{"compound": "SrAuSnPb", "space_group": "Amm2, #38", "system": "1 + 1 superlattice", "method": "r2SCAN", "calculated band gap [eV]": 0.00}
{"compound": "YGaSiGe", "space_group": "P4/mmm, #123", "system": "2 + 2 superlattice", "method": "PBEsol", "calculated band gap [eV]": 0.00}
{"compound": "zinc-blende ZnS", "space_group": "F-43m", "measured": "volume 19.09 Å³/atom (diffraction)", "method": "PBEsol+D3(BJ)", "volume [Å³ per atom]": 18.7}
{"compound": "Ca₂HfTiSb₄", "space_group": "P2/m, #10", "system": "1 + 1 superlattice", "method": "PET-OMat-S (machine-learned potential)", "formation energy [eV per atom]": -0.67}
{"compound": "LuScNAs", "space_group": "P2/m, #10", "system": "1 + 1 superlattice", "method": "r2SCAN", "density of states within about 0.4 eV of the Fermi level [states/eV per atom]": 0.182}
{"compound": "Sc₂CuAl₃", "space_group": "P3m1, #156", "method": "HSE06", "density of states within about 0.4 eV of the Fermi level [states/eV per atom]": 0.447}
{"compound": "BaSrAu₂P₂", "space_group": "Pmm2, #25", "system": "2 + 2 superlattice", "method": "LDA", "remark": "doubtful: it includes the strain energy of another functional's geometry", "formation energy [eV per atom]": -0.85}
{"compound": "zinc-blende CdSe", "space_group": "F-43m", "measured": "CdSe (P63mc): longitudinal speed of sound 3.86 km/s (300 K), transverse speed of sound 1.622 km/s (polycrystal, 295 K, ultrasonic pulse-echo), Debye temperature 181 K", "method": "PBEsol", "longitudinal speed of sound in a polycrystal [km/s]": 3.599, "transverse speed of sound in a polycrystal [km/s]": 1.650, "elastic Debye temperature [K]": 181.7}
{"compound": "TaTiIr10", "space_group": "Pmma", "system": "2 + 2 superlattice", "method": "PBEsol", "density of states within about 0.4 eV of the Fermi level [states/eV per atom]": 0.734}
{"compound": "HfVTe4", "space_group": "P-3m1", "system": "1 + 1 superlattice", "method": "r2SCAN+D3(BJ)", "formation energy [eV per atom]": -0.68}
{"compound": "CaMgTaN₃", "space_group": "C2, #5", "method": "PET-MAD-S 1.6 (machine-learned potential)", "volume [Å³ per atom]": 14.0}
{"compound": "Nb₂IrPtSi₂", "space_group": "P2₁/c, #14", "system": "2 + 2 superlattice", "method": "HSE06", "density of states within about 0.4 eV of the Fermi level [states/eV per atom]": 0.317}
{"compound": "Ta₆AgAu", "space_group": "P4/mmm, #123", "system": "1 + 1 superlattice", "method": "BEEF-vdW", "bulk modulus [GPa]": 174}
{"compound": "MoWSiGe₃", "space_group": "Amm2, #38", "system": "1 + 1 superlattice", "method": "LDA", "calculated band gap [eV]": 0.00}
{"compound": "MgTaAu₂", "space_group": "P4/mmm, #123", "method": "MACE-MPA-0 (machine-learned potential)", "volume [Å³ per atom]": 17.5}
{"compound": "MgCdTe₂", "space_group": "Pmmn, #59", "system": "2 + 2 superlattice", "method": "r2SCAN", "volume [Å³ per atom]": 27.3}
{"compound": "Ti2CuAl2", "space_group": "I4mm", "method": "EAM (force field)", "remark": "doubtful: it relaxed to a cell whose proportions differ from the given one's by over 8%", "shear modulus (Hill average) [GPa]": 28.71, "Young's modulus (Hill average) [GPa]": 76.33, "elastic constant C11 [GPa]": 139.7, "elastic constant C12 [GPa]": 43.35, "elastic constant C13 [GPa]": 63.04, "elastic constant C33 [GPa]": 75.92}
{"compound": "MgZnC", "space_group": "P4/nmm, #129", "system": "3 + 3 superlattice", "method": "TM", "formation energy [eV per atom]": 0.44}
{"compound": "Na₂Sr₂ZnHgBi₂", "space_group": "P-4m2, #115", "system": "3 + 3 superlattice", "method": "PBEsol", "volume [Å³ per atom]": 29.0}
{"compound": "Fe₃Pd₂Pt₂Ni", "space_group": "I4mm, #107", "system": "1 + 1 superlattice", "method": "PBEsol", "bulk modulus [GPa]": 217}
{"compound": "HfTiFe8Zn2", "space_group": "P-4m2", "system": "1 + 1 superlattice", "method": "PBEsol", "remark": "doubtful", "magnetic moment [μB per atom]": 0.96}
{"compound": "SnPbBiSbO₄Cl₂", "space_group": "Cm, #8", "system": "2 + 2 superlattice", "method": "r2SCAN", "electron effective mass [electron masses]": 0.39}
{"compound": "Tl₂Al₂P₂SbAs", "space_group": "Pmm2, #25", "system": "1 + 1 superlattice", "method": "r2SCAN", "mean distance from Sb to its 4 nearest neighbours [Å]": 2.642}
{"compound": "Hf₄ZrTiN₂", "space_group": "Cmmm, #65", "system": "1 + 1 superlattice", "method": "PET-OMAD-S (machine-learned potential)", "shear modulus (Hill average) [GPa]": 38.29, "Young's modulus (Hill average) [GPa]": 104.7, "Poisson's ratio (Hill average)": 0.367, "longitudinal speed of sound in a polycrystal [km/s]": 4.075, "transverse speed of sound in a polycrystal [km/s]": 1.866, "elastic Debye temperature [K]": 245.3}